First-principles data

Formula  Space group  Case  measured  Theory  Remark  Average volume per atom [Å3/atom]
rhombohedral LuLiH2F2  R3m  P = 8 GPa  -  DFT (PBEsol)  -  10
tetragonal ordered Ga0.5Al0.5P  P-4m2  -  -  PBE+D3(BJ)  -  20
monoclinic chromium thiophosphate (CrPS4)  C2/m  (001)-plane biaxial strain: -0.75%  unstrained CrPS4 (C2): volume 20.16 Å³/atom (diffraction)  DFT-LDA  -  19
rhombohedral ZnSb2P2I2  R3m  -  -  DFT-LDA  -  28
monoclinic CdNiCl4  C2/m  under uniaxial strain of -1.2% in the [010] direction  -  rVV10  -  22
cubic germanium monotelluride  Fm-3m  -  volume 26.81 Å³/atom (diffraction)  SevenNet-l3i5 (machine-learned potential)  -  27
orthorhombic Zn4SSe2Te  Pmm2  under uniaxial strain of +1% in the [100] direction  -  MACE-MPA-0 (machine-learned potential)  -  24
RuCo3NiSi10  Imm2  +3% biaxial strain in the (001) plane  -  GFN1-xTB (tight binding)  -  15
rhombohedral CaPtZnGa  R3m  -  -  DFT (PBE)  -  21
hcp Cu  P63/mmc  +2% biaxial strain in the (11-20) plane  unstrained Cu (Fm-3m): volume 11.81 Å³/atom (diffraction)  MEAM (force field)  -  12
tetragonal ordered Mg0.2Zn0.8O  I-4m2  (100)-plane biaxial strain: -1.5%  -  rigid-ion Morse (force field)  -  12
trigonal HfSSe  P3m1  under uniaxial strain of +1.5% in the [1-100] direction  -  PET-OMAD-S+D3(BJ) (machine-learned potential)  -  22
rhombohedral Cd4Zn3SeTe6  R3m  -  -  DFT (PBE)  -  32
trigonal Ge11Sn  P3m1  -  -  SevenNet-0 (machine-learned potential)  -  25
orthorhombic Nb3VO8  Cmmm  under uniaxial strain of +1.2% in the [001] direction  -  DFT (r2SCAN)  -  12
trigonal GaIn2BN4  P3m1  -  -  PET-OMat-S (machine-learned potential)  -  12
trigonal ordered ScTe0.5Se0.5  P3m1  (0001)-plane biaxial strain: -0.8%  -  PBE+D3(BJ)  -  24
MnFe2Ge  Fm-3m  -  -  SevenNet-0 (machine-learned potential)  not the ground state  12
HfNi5  F-43m  at 10 GPa  -  PET-OMat-S (machine-learned potential)  -  12
monoclinic PdNi2ZnSb4  P2/m  (100)-plane biaxial strain: -3%  -  MACE-MPA-0 (machine-learned potential)  -  19
orthorhombic CoNiGeSi  Pmm2  (010)-plane biaxial strain: -1.2%  -  DFT (PBEsol)  -  12
TaTi2Al6  C222  at 10 GPa  -  DFT (PBEsol)  -  15
orthorhombic In3AlAs2P2  Amm2  -  -  DFT (PBE)  -  26
B2 nickel monoaluminide  -  under uniaxial strain of -1% in the [111] direction  unstrained NiAl (Pm-3m): volume 11.96 Å³/atom (diffraction)  DFT (PBE)  -  12